Sc2NiAlO6 (R3) | DFT-r2SCAN | atomic volume: 10 Å³/atom
InGa3P2As2 (R3m, #160), under 8 GPa pressure | DFT-PBEsol | atomic volume: 21 Å³/atom
YScGa2N4 (R3m) | SevenNet-l3i5 (machine-learned potential) | atomic volume: 11 Å³/atom
WPt4Cu3 (I4/mmm) | PET-OMat-S (machine-learned potential) | atomic volume: 14 Å³/atom
Cu2SiSe2Te (Imm2, #44) | PET-OMat-S (machine-learned potential) | atomic volume: 23 Å³/atom
NbMo (Pm-3m, #221) | PET-OMat-S (machine-learned potential) | atomic volume: 17 Å³/atom
SrRhO6Br (P312, #149) | MACE-MPA-0+D3(BJ) (machine-learned potential) | atomic volume: 14 Å³/atom
LuCu2O4 (I4_1/a, #88), [001] axis strained uniaxially by +2% | SevenNet-l3i5 (machine-learned potential) | atomic volume: 11 Å³/atom
molybdenum trichloride (MoCl3) (Pm-3m, #221) | BEEF-vdW | atomic volume: 28 Å³/atom; vs experiment: MoCl3 (C2/c): volume 22.32 Å³/atom (diffraction)
Sc2Cr2CSi2 (C2/m, #12), under 4 GPa pressure | MACE-MPA-0 (machine-learned potential) | atomic volume: 14 Å³/atom
Fe5Co3PtNi (P4mm), -1.5% uniaxial strain along [110] | MACE-MPA-0 (machine-learned potential) (remark: doubtful: it relaxed to a cell whose proportions differ from the given one's by over 8%) | atomic volume: 12 Å³/atom
EuAgTeF (P4/nmm, #129), [110] axis strained uniaxially by -3% | DFT-PBEsol | atomic volume: 21 Å³/atom
Mg5Zr3 (I4/mmm, #139), (001) plane strained biaxially by -3% | MACE-MPA-0 (machine-learned potential) | atomic volume: 22 Å³/atom
Ag9Cu (P4/m, #83), (100) plane strained biaxially by +1.5% | GFN1-xTB (tight binding) | atomic volume: 19 Å³/atom
clausthalite (lead selenide), under 2 GPa pressure | B3PW91 | atomic volume: 29 Å³/atom; vs experiment: PbSe (Fm-3m) at ambient pressure: volume 28.45 Å³/atom (120 K, diffraction)
Sr2ZrTiO6 (C2/m, #12) | DFT-PBEsol | atomic volume: 13 Å³/atom
In2YAl2N5 (I-4m2, #119) | DFT-PBEsol | atomic volume: 14 Å³/atom
Hf3Nb3Ir2 (Pmm2) | DFT-r2SCAN | atomic volume: 18 Å³/atom
CrPt12Zn3 (P4/mmm, #123), (001) plane strained biaxially by -1% | DFT-PBEsol | atomic volume: 14 Å³/atom
B6PBi3Sb2 (P3m1, #156), [1-100] axis strained uniaxially by +0.8% | SevenNet-0 (machine-learned potential) | atomic volume: 19 Å³/atom
indium monosulfide (InS) (Pm-3m, #221) | DFT-PBEsol | atomic volume: 20 Å³/atom; vs experiment: InS (Pnnm): volume 23.29 Å³/atom (diffraction)
Fe5Ge2Si (Fmmm) | PET-OMat-S (machine-learned potential) (remark: not the ground state) | atomic volume: 11 Å³/atom
Sc4LiAg3 (P4/mmm, #123) | PET-OMAD-S (machine-learned potential) | atomic volume: 19 Å³/atom
PbCd4S5 (I4/mmm) | DFT-r2SCAN | atomic volume: 22 Å³/atom
MgZnPI (Pmm2) | DFT-r2SCAN | atomic volume: 28 Å³/atom
Cd3Hg2SSe4 (R3m, #160) | MACE-MPA-0 (machine-learned potential) | atomic volume: 30 Å³/atom
carbon (C) (R-3m, #166), [0001] axis strained uniaxially by +0.5% | r2SCAN+rVV10 | atomic volume: 9 Å³/atom; vs experiment: unstrained C (Fd-3m): volume 5.67 Å³/atom (293 K, diffraction)
carbon disulfide (CS2) (P4_2/mnm, #136), under 2 GPa pressure | rVV10 | atomic volume: 22 Å³/atom
Ga7AlTe3Se5 (P3m1, #156), (0001) plane strained biaxially by -0.75% | MACE-MPA-0+D3(BJ) (machine-learned potential) | atomic volume: 26 Å³/atom
Mn6BSi2 (P-62m), spins alternating (0001) planes | DFT-r2SCAN | atomic volume: 11 Å³/atom
Nb3W3Ga2 (R32, #155), (11-20) plane strained biaxially by +1% | CHGNet 0.3.0 (machine-learned potential) | atomic volume: 17 Å³/atom
Pt6InAl (P4/mmm, #123) | PET-OMat-S (machine-learned potential) | atomic volume: 16 Å³/atom